Within r2SCAN+rVV10, chalcopyrite CdSnAs2 (space group I-42d) is found to have a net magnetic moment μ of 0.00 μB/atom.
YAG garnet was studied in r2SCAN, where its net magnetic moment μ equals 0.00 μB/atom.
Ga6Fe6Tb (space group #71) was studied in r2SCAN (remark: 4f moments left out), where its net magnetic moment μ equals 1.01 μB/atom.
Ir4Cu (space group I4/m) was studied in r2SCAN, where its net magnetic moment μ equals 0.00 μB/atom.
Cd5OS4 (space group I-4) was studied in r2SCAN+rVV10, where its net magnetic moment μ equals 0.00 μB/atom.
Within r2SCAN+rVV10, RuNiP6 (space group #12) is found to have a net magnetic moment μ of 0.00 μB/atom.
NiLaSb (space group #194) was studied in r2SCAN, where its net magnetic moment μ equals 0.00 μB/atom.
Within r2SCAN, yttrium oxycyanamide (space group #164) is found to have a net magnetic moment μ of 0.00 μB/atom.
Within r2SCAN+rVV10, Sn2In2Ru (space group #12) is found to have a net magnetic moment μ of 0.00 μB/atom.
Within vdW-DF3-opt2, 1T-molybdenum disulfide is found to have a net magnetic moment μ of 0.00 μB/atom.
Zr2S3 (space group #70) was studied in r2SCAN, where its net magnetic moment μ equals 0.00 μB/atom.
barium orthotitanate (space group #14) was studied in r2SCAN+rVV10, where its net magnetic moment μ equals 0.00 μB/atom.
MoOs3 (space group P63/mmc) was studied in r2SCAN, where its net magnetic moment μ equals 0.00 μB/atom.
BiAg5O4 (space group #14) was studied in HSE06, where its net magnetic moment μ equals 0.00 μB/atom.
Within B3LYP, chalcopyrite lithium aluminum telluride is found to have a net magnetic moment μ of 0.00 μB/atom.
Measurements on Mn2Lu2O7 (Fd-3m) find a saturation moment per atom of 0.4727 μB (powder, 5 K, magnetization versus field). Within r2SCAN, pyrochlore Mn2Lu2O7 is found to have a net magnetic moment μ of 0.55 μB/atom.
PdNa2S2 (space group #36) was studied in r2SCAN+rVV10, where its net magnetic moment μ equals 0.00 μB/atom.
Within r2SCAN+rVV10, Ga2Ta5As (space group #69) is found to have a net magnetic moment μ of 0.00 μB/atom.
Within r2SCAN+rVV10, In3Sr4Li (space group #166) is found to have a net magnetic moment μ of 0.00 μB/atom.
Within r2SCAN+U, KMn(CO3)2 (space group P-1) is found to have a net magnetic moment μ of 0.00 μB/atom.
VCuO3 (space group #15) was studied in HSE06, where its net magnetic moment μ equals 0.00 μB/atom.
GaNa6Ge2 (space group #12) was studied in r2SCAN+rVV10, where its net magnetic moment μ equals 0.00 μB/atom.
Within HSE06+D3, Ge3As2O9 (space group P63/m) is found to have a net magnetic moment μ of 0.00 μB/atom.
Ti3O3N2 (space group #63) was studied in HSE06+D3, where its net magnetic moment μ equals 0.00 μB/atom.